Calculations on an AcN(101̄0) slab (P6₃mc) (t_film = 7.3 Å) with r2SCAN meta-GGA yield an electron affinity of 1.59 eV.
Calculations on CuPt-type GaAs₀.₅Sb₀.₅ with PET-OMat-S (machine-learned potential) yield a volume per atom of 26.9 Å³ per atom.
Calculations on NbTiHfN₃ (C2) with DFT (PBE) yield a calculated band-gap energy of 0.00 eV.
Calculations on a Zr-on-Hf substitution (Zr_{Hf}) (site 2 of 4) in TiHf₄C₂N₃ (Cm) (1/12 substitution) with PET-MAD-S 1.6 (machine-learned potential) yield a substitutional energy of 0.12 eV.
Calculations on a chalcopyrite InCuSe₂(110) slab (I4̄2d) (t_film = 8.3 Å) with HSE06 hybrid DFT yield a calculated lowest direct bandgap of 1.493 eV. Experimentally, bulk InCuSe2 (chalcopyrite, I-42d) has a band gap of 1.04 eV (single crystal, 300 K, spectroscopic ellipsometry).
With SCAN, we obtain for a neutral Si vacancy (site 5 of 5) in SiC (Cm) (30-atom cell, Si-rich) (remark: doubtful: it includes the strain energy of another functional's geometry) a defect formation enthalpy ΔH_f of 1.29 eV.
With HSE03, we obtain for an ordered MgCl₁.₅Br₀.₅(112̄0) slab (P6̄m2) (t_film = 8.6 Å) a calculated lowest direct bandgap of 4.159 eV.
Calculations on a two-dimensional crystal of ordered Zr₀.₅Ti₀.₅SeTe (Pm) (layer count 2) with PBE+D3(BJ) (remark: doubtful) yield a DOS within ~0.2 eV of E_F of 0.292 states/eV per atom.